Computed values

Compound  Symmetry  Case  measured  Functional  Result
Ba4MgO5  P4/nmm  -  -  DFT (r2SCAN)  G-modulus 35 GPa; Young's modulus 92 GPa
Cd3In2Si3O12  Ia-3d  -  -  hybrid DFT (HSE06)  net spin moment 0.0 μB/atom
SmMgIn  P$\bar{6}$2m, #189  (21$\bar{3}$1) face  -  DFT (r2SCAN)  surface energy 1.1 J m⁻²
Ba$_{2}$ScGaTe$_{5}$  Cmc2$_{1}$, #36  -  -  hybrid DFT (HSE06)  computed smallest direct band-gap energy E$_{g}$,dir 1.19 eV
Ti5Te6  C2/m  -  -  r2SCAN+D4  E$_{form}$ -0.8 eV per atom
A15 V$_{3}$Rh  -  -  volume = 13.54 Å³/atom (diffraction)  DFT-PBE  volume 14 Å^3/atom
RbTiCl4  Cmcm  -  -  r2SCAN+U  E$_{form}$ -2.0 eV per atom
Lu$_{4}$Hf$_{2}$O$_{7}$N$_{2}$  C2/m, #12  -  -  DFT (r2SCAN)  net spin moment 0.0 μB/atom